{"compound": "MgTaRh2", "space_group": "Fm-3m", "method": "GGA-PBEsol", "V/N [Å³/atom]": 15.0}
{"compound": "MoPt8", "space_group": "I4/mmm", "method": "GFN1-xTB (tight binding)", "remark": "without LO-TO splitting", "ω_max(Γ) [1/cm]": 136}
{"compound": "LiCdPTe4", "space_group": "I-4", "system": "-2.4% uniaxial strain along [110]", "method": "LDA", "calculated lowest direct band-gap energy E_dir [eV]": 0.852}
{"compound": "NaIn3Sb2Te2", "space_group": "P-4m2", "method": "SevenNet-0 (machine-learned potential)", "remark": "without LO-TO splitting", "ω_max(Γ) [1/cm]": 181}
{"compound": "Ga2AlSbTe3", "space_group": "Cm", "system": "on the lattice of Ga2AlAsTe3", "method": "PBEsol0", "calculated lowest direct band-gap energy E_dir [eV]": 1.531}
{"compound": "ScTa2", "space_group": "Fd-3m", "method": "SCAN", "formation enthalpy [eV atom⁻¹]": 0.18}
{"compound": "L12 TaCo3", "space_group": "Pm-3m", "system": "+1.6% biaxial strain in the (111) plane", "method": "GGA-PBEsol", "softest optical mode frequency at q = 0 (negative if unstable) [1/cm]": 163.3}
{"compound": "Ag4Au4SeS3", "space_group": "Cm", "method": "HSE", "formation enthalpy [eV atom⁻¹]": -0.13}
{"compound": "CaCu2S2", "space_group": "P-3m1", "method": "HSE", "formation enthalpy [eV atom⁻¹]": -1.12}
{"compound": "In4Al2NAs5", "space_group": "Pm", "method": "GGA-PBEsol", "formation enthalpy [eV atom⁻¹]": -0.16}
{"compound": "Zr3Rh2In3", "space_group": "P-62m", "method": "PET-OMAD-S (machine-learned potential)", "elastic modulus C44 [GPa]": 72.74, "Poisson's ratio (Hill)": 0.292, "polycrystalline longitudinal sound velocity [km/s]": 4.765, "transverse wave speed cT in a polycrystalline solid [km/s]": 2.584, "θD from elastic constants [K]": 319.0}
{"compound": "SnH4", "space_group": "C2/c", "method": "r2SCAN+D3(BJ)", "softest optical mode frequency at q = 0 (negative if unstable) [1/cm]": 24.78}
{"compound": "Hf2CuPd", "space_group": "Fm-3m", "method": "GGA-PBEsol", "remark": "without LO-TO splitting", "ω_max(Γ) [1/cm]": 141}
{"compound": "La2SSeH2", "space_group": "P-3m1", "system": "on the lattice of Y2SSeH2", "method": "GGA-PBEsol", "softest optical mode frequency at q = 0 (negative if unstable) [1/cm]": 127.4, "average ε∞": 8.892, "n_avg (long-wavelength limit, mean over directions)": 2.982, "birefringence Δn (ne − no)": -0.048}
{"compound": "Bi3InS6", "space_group": "R3m", "system": "+4.5% biaxial strain in the (0001) plane", "method": "r2SCAN+D3(BJ)", "energy difference ΔE with respect to the unstrained lattice [meV per atom]": 32.72, "average in-plane stress (tensile positive) [GPa]": 4.449}
{"compound": "SrMgCuSi2", "space_group": "I-4m2", "system": "on the lattice of SrMgAuSi2", "method": "HISS+SOC", "mean density of states in a window of roughly ±0.2 eV centred on EF [states/eV per atom]": 0.182}
{"compound": "Cu2CdSiSeTe3", "space_group": "Cm", "system": "-3% uniaxial strain along [100]", "method": "PET-MAD-S 1.6 (machine-learned potential)", "remark": "without LO-TO splitting", "ω_max(Γ) [1/cm]": 367}
{"compound": "Y6WO12", "space_group": "R-3", "system": "+1.2% uniaxial strain along [0001]", "experiment": "unstrained Y6WO12 (R-3): volume = 13.48 Å³/atom (diffraction)", "method": "PET-MAD-S 1.6 (machine-learned potential)", "V/N [Å³/atom]": 13.6}
{"compound": "ScZrIr2", "space_group": "Cmmm", "method": "rev-vdW-DF2", "V/N [Å³/atom]": 17.2}
{"compound": "rock-salt InN", "space_group": "Fm-3m", "system": "-3% uniaxial strain along [110]", "method": "HSE", "softest optical mode frequency at q = 0 (negative if unstable) [1/cm]": 217.3}
{"compound": "NiAs-type ScTe", "system": "+1% uniaxial strain along [1-100]", "method": "GGA-PBEsol", "softest optical mode frequency at q = 0 (negative if unstable) [1/cm]": 119.7}
{"compound": "HfTi2SiO8", "space_group": "Cmm2", "method": "r²SCAN", "electron effective mass m* [m0]": 1.43}
{"compound": "ScLa", "space_group": "P-3m1", "method": "HSE", "V/N [Å³/atom]": 31.5}
{"compound": "ZrPdAl2", "space_group": "Cmcm", "method": "GGA-PBEsol", "remark": "without LO-TO splitting", "ω_max(Γ) [1/cm]": 394}
{"compound": "C40 VSi2", "space_group": "P6222", "system": "+2.25% shear strain between [11-20] and [1-100]", "method": "SevenNet-l3i5 (machine-learned potential)", "remark": "without LO-TO splitting", "ω_max(Γ) [1/cm]": 400}
{"compound": "PbMgSSe", "space_group": "C2/m", "method": "PET-OMat-S (machine-learned potential)", "remark": "without LO-TO splitting", "ω_max(Γ) [1/cm]": 312}
{"compound": "Mo2Ga", "space_group": "I4/mmm", "method": "GGA-PBEsol", "V/N [Å³/atom]": 15.0}
{"compound": "Cs2RbKS2", "space_group": "P-4m2", "method": "r²SCAN", "remark": "doubtful", "harmonic average of the effective mass of holes over crystal directions [m0]": 2.398}
{"compound": "Ga5AlN6", "space_group": "C222", "method": "LDA", "calculated lowest direct band-gap energy E_dir [eV]": 2.262}
{"compound": "Zn4S2SeTe", "space_group": "Amm2", "method": "GGA-PBEsol", "remark": "doubtful", "static relative permittivity": 10.4}
{"compound": "Hf3Sn", "space_group": "Pm-3m", "method": "r²SCAN", "remark": "without LO-TO splitting", "ω_max(Γ) [1/cm]": 158}
{"compound": "LaRuIrB2", "space_group": "I-4m2", "method": "HSE", "calculated band-gap energy [eV]": 0.00}